Calculated properties

* Sr2BiSbO4BrCl (space group Pm): DFT-HSE06 volume 22.4 Å³/atom
* α-PbO2-type SnO2 (space group Pbcn): rigid-ion Morse (force field) volume 11.8 Å³/atom; vs expt.: SnO2 (P42/mnm): volume 11.92 Å³/atom (diffraction)